formula, symmetry, system, method, calculated energy gap [eV], measured
rubidium beryllium fluoride (RbBeF3), No. 19, "(001) surface plane, film thickness 6.3 Å", HSEsol, 8.27, -
intermetallic Hf2ZnIn, -, "(110)-oriented film, with a thickness of about 8 Å", HSE06, 0.00, -
bismuth aluminum oxide (BiAlO3), -, "(001)-oriented film, ~10 Å thick, indexed on the ordered crystal's axes, outermost Bi replaced by Y", HSE06, 4.24, -
W2Co3Pt4, C2/m, "(100) surface, 12.1 Å film", HSE06, 0.00, -
intermetallic Ru3Co4Ag, No. 1, -, HSE06, 0.00, -
BaMg2Au3, P4/mmm, -, PBEsol, 0.00, -
Br1 Ca2 Cl1 F1 H1, No. 24, -, MVS, 5.21, -
intermetallic Li6Ni2Ag, No. 12, -, N12, 0.00, -
calcium tin bromide (CaSn2Br6), No. 12, "two-dimensional structure, 1 layer thick", r²SCAN+rVV10, 3.00, -
strontium sulfide (SrS2), No. 15, "(010) surface plane, film thickness 9.0 Å", HSE06, 2.55, "SrS2 (C2/c): band gap = 2.47 eV (nanostructure, diffuse reflectance)"
Co8CuIrAl10, P2/m, -, r2SCAN, 0.00, -
As1 In4 P3, No. 160, "(11-20) surface plane, film thickness 6.3 Å", HSE06, 1.19, -